Task: estimate the r2SCAN result for elpasolite InKCs<sub>2</sub>F<sub>6</sub> in Fm-3m.
Answer: computed smallest direct gap 6.637 eV

Task: estimate the DD-RSH-CAM result for CuScOS in R-3m.
Answer: computed smallest direct gap 3.103 eV

Q: What does DD-r²SCANH give for Ag2Ga2SSe3 in C2 (+0.8% biaxial strain in the (001) plane)?
A: The computed smallest direct gap is 1.767 eV.

Task: estimate the ωB97X result for K<sub>2</sub>O in P4<sub>2</sub>/mnm.
Answer: computed smallest direct gap 6.207 eV

Q: What does HSE06 give for wurtzite BeO (+4.5% shear strain between [1-100] and [11-20])?
A: The computed smallest direct gap is 9.466 eV.
Experiment gives unstrained BeO (wurtzite, P63mc) a band gap of 10.6 eV.

Q: What does GW (G0W0@PBE) give for SiH<sub>3</sub>Br in Cmc2<sub>1</sub> (at 3 GPa)?
A: The computed smallest direct gap is 6.802 eV.

Task: estimate the M06-HF result for Al5AsSb4 in I-4 (at 0.5 GPa).
Answer: computed smallest direct gap 5.985 eV

Q: What does HSE06 give for scheelite-type CaMoO4 in I41/a (+3% uniaxial strain along [110])?
A: The computed smallest direct gap is 5.017 eV, the energy relative to the unstrained cell is 3.384 meV/atom and the uniaxial stress, positive in tension is 2.607 GPa.
In experiments on unstrained CaMoO4 (I41/a), the band gap is 4.76 eV (single crystal, optical absorption edge).